Computed values

[optB88-vdW] tetragonal Al₃NiRhPt (I4/mmm): calculated bandgap energy = 0.00 eV
[hybrid DFT (HSE06)] La2PdIn2 (C2/m), (010) surface, 4.0 Å film: calculated bandgap energy = 0.00 eV
[hybrid DFT (HSE06)] Au₂PdMg₄, slab cut parallel to the (0001) plane, ~15 Å thick, indexed on the ordered crystal's axes, outermost Mg replaced by Cd: calculated bandgap energy = 0.00 eV
[DFT (PBEsol)] orthorhombic GaIn₃ScN₅ (Imm2): calculated bandgap energy = 0.36 eV
[hybrid DFT (HSE06)] rhombohedral BiSc₂S (R3̄m), (112̄0) surface plane, 5.7-Å-thick slab: calculated bandgap energy = 0.00 eV
[hybrid DFT (HSE06)] trigonal SnPb₂SeTe₂ (P3m1), (112̄0) surface plane, 4.4-Å-thick slab: calculated bandgap energy = 1.72 eV
[hybrid DFT (HSE06)] tetragonal Al₃Sc₅ (P4/mmm), (110) surface plane, 8.8-Å-thick slab: calculated bandgap energy = 0.00 eV
[HISS] Pb2Ti3O8 (C2/m): calculated bandgap energy = 3.68 eV
[TASK] monoclinic Ga₂Cu₂Te₃S (C2): calculated bandgap energy = 1.17 eV
[HISS+SOC] orthorhombic AlPt₂Sc₃ (Immm), (100) surface plane, 3.5-Å-thick slab: calculated bandgap energy = 0.00 eV
[hybrid DFT (HSE06)] L21 InCu₂Gd, (110) surface plane, 4.6-Å-thick slab: calculated bandgap energy = 0.00 eV
[HSE12] orthorhombic Pb₂SeTe (Pmmn): calculated bandgap energy = 1.01 eV; vs measured: PbSe0.5Te0.5 (alloy, Fm-3m): band gap = 0.3 eV (300 K, optical gap)